With SevenNet-l3i5 (machine-learned potential), we obtain for monoclinic Lu₄AlNbO₁₀ (Cc, No. 9) (-1.2% biaxial strain in the (100) plane) a volume per atom of 14 Å³/atom.
Calculations on orthorhombic AuO₂ (Fmmm, No. 69) (-3% biaxial strain in the (001) plane) with rev-vdW-DF2 yield a volume per atom of 16 Å³/atom.
With PET-OMat-S (machine-learned potential), we obtain for orthorhombic In₂PbP₂ (Cmcm, No. 63) (+0.8% uniaxial strain along [100]) a volume per atom of 26 Å³/atom.
With r2SCAN meta-GGA, we obtain for LiMnO2 (Pmmn) a volume per atom of 9 Å³/atom. As measured, LiMnO2 (Pmmn) has a volume of 9.23 Å³/atom (diffraction).
With DFT-LDA, we obtain for cubic Tl₂TeCl₆ (Fm3̄m, No. 225) (+1% uniaxial strain along [001]) a volume per atom of 26 Å³/atom. Experimentally, unstrained Tl2TeCl6 (Fm-3m) has a volume of 28.68 Å³/atom (diffraction).
Calculations on WC-type CrC (P-6m2) (-3% biaxial strain in the (0001) plane) with DFT (PBE) yield a volume per atom of 8 Å³/atom.
Calculations on orthorhombic TiMoP (Pmn2₁, No. 31) (-1.2% biaxial strain in the (001) plane) with PET-MAD-S 1.6 (machine-learned potential) yield a volume per atom of 14 Å³/atom.
With DFT (PBEsol), we obtain for tetragonal Cd₂SO (P4/mmm, No. 123) (-0.5% biaxial strain in the (110) plane) a volume per atom of 16 Å³/atom.
With DFT (PBE), we obtain for rhombohedral NaRuO₂ (R3̄m, No. 166) (-3% uniaxial strain along [0001]) a volume per atom of 11 Å³/atom. As measured, unstrained NaRuO2 (R-3m) has a volume of 10.84 Å³/atom (diffraction).
Calculations on tetragonal TiVCr₂C₂ (P4mm, No. 99) with DFT (PBEsol) yield a volume per atom of 10 Å³/atom.
With PET-OMAD-S (machine-learned potential), we obtain for tetragonal BeSO₄ (I4̄, No. 82) (at 6 GPa) a volume per atom of 10 Å³/atom. Measurements on BeSO4 (I-4) at ambient pressure find a volume of 11.59 Å³/atom (diffraction).
Calculations on monoclinic NbW₃Te₈ (Pm, No. 6) with r2SCAN+D3(BJ) yield a volume per atom of 26 Å³/atom.
Calculations on monoclinic Mo₃ReS₅Se₃ (Pm, No. 6) (+1% uniaxial strain along [010]) with GFN1-xTB (tight binding) (remark: doubtful: it relaxed to a cell whose proportions differ from the given one's by over 8%) yield a volume per atom of 19 Å³/atom.
With DFT (PBEsol), we obtain for K2PtF4 (Fmmm) a volume per atom of 18 Å³/atom.
With r2SCAN meta-GGA, we obtain for tetragonal SrRu₂As₂ (I4/mmm, No. 139) a volume per atom of 20 Å³/atom.
With DFT (PBEsol), we obtain for monoclinic ordered VGe₀.₂₅Sn₀.₇₅ (P2/m, No. 10) a volume per atom of 19 Å³/atom.
Calculations on hexagonal La₂AgCuSi₂ (P6̄m2, No. 187) (+0.8% uniaxial strain along [0001]) with PBE+D3 yield a volume per atom of 22 Å³/atom.
Calculations on tetragonal ordered Si₀.₅Ge₀.₅ (I4̄m2, No. 119) with GFN1-xTB (tight binding) yield a volume per atom of 23 Å³/atom.
With DFT (PBEsol), we obtain for Ga-I (+3.6% biaxial strain in the (100) plane) a volume per atom of 20 Å³/atom. Measurements on unstrained Ga (Cmce) find a volume of 19.59 Å³/atom (diffraction).
Calculations on trigonal HfSiC₂ (P3m1, No. 156) with PET-MAD-S 1.6 (machine-learned potential) yield a volume per atom of 13 Å³/atom.
With rev-vdW-DF2, we obtain for monoclinic PbGeO₂ (Cm, No. 8) a volume per atom of 18 Å³/atom.
With PBEsol+D3, we obtain for monoclinic KHS (P2₁/m, No. 11) a volume per atom of 22 Å³/atom.
With r2SCAN meta-GGA, we obtain for Sr2TiFeO6 (Fm-3m) (-1.5% uniaxial strain along [110]) a volume per atom of 11 Å³/atom.
Calculations on trigonal ordered In₀.₅Ga₀.₅S₀.₅Se₀.₅ (P3m1, No. 156) (+3% biaxial strain in the (0001) plane) with PBE+D3(BJ) yield a volume per atom of 26 Å³/atom.